First-principles data

r2SCAN gives CdGeP2 (space group No. 115) (at the lattice parameters of CdSnP2) a mean NN distance of 2.514 Å and an average distance from the Ge site to its 4 nearest neighbors of 2.476 Å.
PBEsol predicts that SnBi4S7 (space group No. 8) (under uniaxial strain of -3% in the [100] direction) (remark: doubtful: the gap is so narrow that the bands may be inverted) has an electron band mass of 0.19 mₑ.
GW (G0W0@r2SCAN) predicts that TlNaCdS2 (space group P2/c) has a theoretical band gap Eg of 2.74 eV.
HSE06 predicts that CuPtAgAl (space group No. 216) has a mean density of states in a window of roughly ±0.2 eV centred on EF of 0.263 states/eV per atom and a ⟨vF⟩ of 13.07 10⁵ m/s.
PBE0 gives CuAlSe2 (space group R3m) a theoretical band gap Eg of 0.87 eV. In experiments on CuAlSe2 (I-42d), the band gap is 2.65 eV.
HSE06+D3 predicts that GeH3F (space group P21/c) has a density of 2.295 g/cm³, a mean NN distance of 1.575 Å, a lattice constant a of 4.514 Å, a b-axis lattice constant of 7.751 Å, a c-axis length of 9.012 Å and a conventional unit cell angle β of 119.7 °.
r2SCAN+D3(BJ) gives Hf2SnS5Se (space group No. 156) a cell volume per atom of 22.9 Å3/atom.
MS-B86bl predicts that PdCoNi2Ge2 (space group No. 187) has a cell volume per atom of 12.4 Å3/atom.